First-principles data

PBEsol run on Mo2Co2Ni intermetallic [I4/mmm], biaxial ε∥ = +2.25%, (110) plane finished: magnetic moment per atom = 0.55 Bohr magnetons per atom
revPBE run on TaSi2CGe2 [P3m1] finished: theoretical band gap = 0.00 eV
vdW-DF2 run on ZrNb5N6 [P-6m2] finished: formation energy per atom = -1.34 eV per atom
PBE run on Ta3CN2 [Amm2], +0.75% uniaxial deformation along [010] finished: theoretical band gap = 0.00 eV
PBE run on ordered SnS0.75Se0.25, 2D sheet, +2.25% in-plane biaxial strain (remark: doubtful) finished: ionization potential (IP) = 4.42 eV
r2SCAN run on chromium aluminum fluoride (Cr2AlF9) [Cmcm] finished: max. atomic spin moment ms = 2.840 μB
PBEsol run on PtPdMn2 intermetallic [C2/m] (remark: not the ground state) finished: mean atomic volume = 14.4 A^3/atom
PBEsol run on Nb2V2CN3 [Imm2] finished: theoretical band gap = 0.00 eV
PBEsol run on Al3GaO6 [Cm], -4.5% biaxial strain in the (010) plane finished: effective mass of electrons = 0.36 mₑ
PBE run on Sr2ScTaO6 [P4/mmm] finished: lattice parameter a = 4.060 Å, unit-cell edge length c = 8.212 Å, crystallographic density Dx = 6.100 g/cc, mean nearest-neighbour (NN) spacing = 2.143 Å, min. Sr–1NN distance = 2.717 Å, maximum first-shell Sr–neighbour separation r_max = 3.067 Å
rSCAN run on potassium indium sulfide (KInS2) [R-3m] finished: mean atomic volume = 23.8 A^3/atom [experiment: KInS2 (C2/c): volume 27.91 Å³/atom (diffraction)]
PET-MAD-S 1.6 (machine-learned potential) run on ScTaSbP [P-6m2], -1.2% uniaxial strain along [0001] finished: mean atomic volume = 20.0 A^3/atom
r2SCAN run on ordered Sn0.25Si0.75 [P3m1] finished: mean atomic volume = 23.5 A^3/atom
PBE run on molybdenum sesquisulfide (Mo2S3) [P2_1/m], biaxial ε∥ = +1.2%, (100) plane finished: density of states within about 0.2 eV of the Fermi energy = 0.461 states/eV per atom, strain energy = 2.692 meV atom⁻¹, average in-plane stress (tensile positive) = 2.288 GPa
r2SCAN run on rutile titanium dioxide [P4_2/mnm] finished: mean atomic volume = 10.4 A^3/atom [experiment: volume 10.41 Å³/atom (diffraction)]
PBEsol run on ordered Sc0.6Al0.4N [C2/m] finished: mean atomic volume = 10.1 A^3/atom
PET-OMat-S (machine-learned potential) run on Co3NiSn4 [R3] finished: formation energy per atom = 0.03 eV per atom
PBEsol run on palladium nickel silicide (PdNiSi) [F-43m] finished: crystallographic density Dx = 7.586 g/cc, mean nearest-neighbour (NN) spacing = 2.395 Å, lattice parameter a = 5.530 Å, average Pd-site bond length (4 nearest neighbors) = 2.395 Å
PBEsol run on lanthanum titanium oxide (La4Ti3O12) [R-3], biaxial ε∥ = -1.5%, (0001) plane finished: effective mass of electrons = 1.67 mₑ
PBE0@PBE run on bayerite H3AlO3 [P21/c], -3% biaxial strain in the (100) plane, other dimensions held finished: theoretical lowest direct bandgap = 8.539 eV
PBEsol run on MgHfO3 [I4/mcm] finished: effective mass of electrons = 0.31 mₑ
Stillinger-Weber (force field) run on CdHgS2 [R3m] finished: mean atomic volume = 25.0 A^3/atom
PBEsol run on hexagonal close-packed platinum finished: density of states within about 0.2 eV of the Fermi energy = 1.880 states/eV per atom, average electron speed at the Fermi level = 3.778 10⁵ m/s
r2SCAN run on Pt2SSe3, sheet (remark: doubtful) finished: ionization potential (IP) = 5.91 eV
MACE-MPA-0 (machine-learned potential) run on Mg3Si2GeSb6 [P31m] finished: G_VRH = 6.32 GPa, modulus of elasticity (Hill average) = 17.94 GPa, C11 = 42.68 GPa, C12 = 34.17 GPa, C13 = 30.26 GPa, C33 = 55.49 GPa
PBEsol run on bismuth cobalt aluminum oxide (Bi2CoAlO6) [R3] finished: mean atomic volume = 10.9 A^3/atom
HSEsol run on CBTSe (BaCu2SnSe4) [Ama2], biaxial ε∥ = -3%, (001) plane finished: theoretical band gap = 1.33 eV [experiment: unstrained BaCu2SnSe4 (Ama2): band gap 1.72 eV (powder)]
LAK run on ordered Cd0.2Hg0.8Te [I-4m2], biaxial ε∥ = +1.5%, (100) plane finished: mean atomic volume = 38.6 A^3/atom
LDA run on PtAl4 intermetallic [Ccce] finished: density of states within about 0.4 eV of the Fermi energy = 0.392 states/eV per atom
PBEsol run on cadmium thiogallate (CdGa2S4) [Fd-3m], +2.4% uniaxial deformation along [001] finished: effective mass of electrons = 0.11 mₑ [experiment: unstrained CdGa2S4 (I-4): electron mass 0.19 m_e (single crystal, in the basal plane, 10 K, analysis of measured exciton spectra)]
optB88-vdW run on TaSSe [P-6m2] finished: mean atomic volume = 21.3 A^3/atom
MACE-MPA-0 (machine-learned potential) run on Cs2PbSnIBr5 [Pmmm] finished: formation energy per atom = -1.36 eV per atom